First-principles data

Q: What does r²SCAN give for Au2In2SSe4Zn (space group Cm) (remark: doubtful: this method may have relaxed the cell to another structure than the given one)?
A: The E_f is -0.48 eV per atom.

Q: What does vdW-DF-cx give for Cu2Si (space group P-62m)?
A: The E_f is -0.04 eV per atom.

Q: What does PET-OMAD-S (machine-learned potential) give for YZnIn5 (space group P4/mmm)?
A: The E_f is -0.22 eV per atom.

Task: estimate the r²SCAN+rVV10 result for Al3NO3 (space group R-3m).
Answer: E_f -2.83 eV per atom

Q: What does HSE06 give for Sc4C2SbTe (space group P-6m2) (remark: doubtful: it includes the strain energy of another functional's geometry)?
A: The E_f is -0.95 eV per atom.

Task: estimate the HSE06 result for NbCdGa2 (space group P4/mmm).
Answer: E_f -0.09 eV per atom

Q: What does r²SCAN give for AlGaMgSe2Te2 (space group C2)?
A: The E_f is -0.84 eV per atom.

Q: What does PBEsol give for B2InN2P (space group I-4m2)?
A: The E_f is -0.08 eV per atom.

Q: What does r²SCAN+rVV10 give for Ag3Au3Sn2 (space group P-6m2)?
A: The E_f is -0.02 eV per atom.

Q: What does TPSS give for C6MoSi4Ti (space group Pmm2) (remark: doubtful: it includes the strain energy of another functional's geometry)?
A: The E_f is -0.12 eV per atom.

Task: estimate the LDA result for Hg2Se2Te3Zn3 (space group R3m).
Answer: E_f -0.35 eV per atom

Q: What does LDA give for Ge3Pt2Ti (space group Pm) (remark: doubtful: it includes the strain energy of another functional's geometry)?
A: The E_f is -0.42 eV per atom.

Experimentally, CV2 (phase not stated) has a formation enthalpy of -147.28 kJ/mol (298 K).
Task: estimate the r²SCAN result for CV2 (space group P-3m1).
Answer: E_f -0.60 eV per atom

Q: What does PBEsol give for NaAgFeBr4 (space group P2/m)?
A: The E_f is -0.77 eV per atom.

Q: What does PBEsol give for F6HgPd (space group R-3)?
A: The E_f is -1.36 eV per atom.

Task: estimate the HSE06 result for CoIrO6Y (space group P312) (remark: not the ground state).
Answer: E_f -1.65 eV per atom

Task: estimate the r²SCAN result for As4Ga2In5N3 (space group R3m).
Answer: E_f -0.02 eV per atom

Task: estimate the MS1 result for YCoBN (space group P4/nmm).
Answer: E_f -1.09 eV per atom

Task: estimate the PBEsol result for AgCu4Pt (space group F-43m).
Answer: E_f 0.02 eV per atom

Task: estimate the PBEsol result for Al3In5N8 (space group Cm).
Answer: E_f -0.48 eV per atom

Task: estimate the r²SCAN result for Pt2Ta (space group I4/mmm).
Answer: E_f -0.81 eV per atom

Q: What does LDA give for Ba2SrNSb (space group P4/mmm)?
A: The E_f is -1.17 eV per atom.

Task: estimate the r²SCAN result for In2P2Sr (space group R-3m).
Answer: E_f -0.78 eV per atom

Experimentally, BaSi2 (Pnma) has a formation enthalpy of -140 kJ/mol (powder, Knudsen effusion vapour pressures).
Task: estimate the PBEsol result for SrSi2-type barium silicide.
Answer: E_f -0.43 eV per atom

Q: What does rSCAN give for AgAs2CuGa4Te4 (space group C222) (remark: doubtful: it includes the strain energy of another functional's geometry)?
A: The E_f is -0.35 eV per atom.

Q: What does MACE-MPA-0 (machine-learned potential) give for Ag4Al4O3S5 (space group P1)?
A: The E_f is -1.22 eV per atom.

Q: What does r²SCAN give for Ca2PtZn (space group Amm2)?
A: The E_f is -0.70 eV per atom.

Q: What does PBEsol give for Ag2Ni3Sn2 (space group R-3m)?
A: The E_f is -0.09 eV per atom.

Q: What does MS1 give for AlIrMgRh (space group F-43m)?
A: The E_f is -0.80 eV per atom.

Q: What does r²SCAN give for AlO4W (space group Cmmm)?
A: The E_f is -2.69 eV per atom.

Task: estimate the MACE-MPA-0 (machine-learned potential) result for CuPPd (space group P4/nmm).
Answer: E_f -0.19 eV per atom

Task: estimate the PBEsol result for PbPdTi6 (space group Pm-3).
Answer: E_f -0.24 eV per atom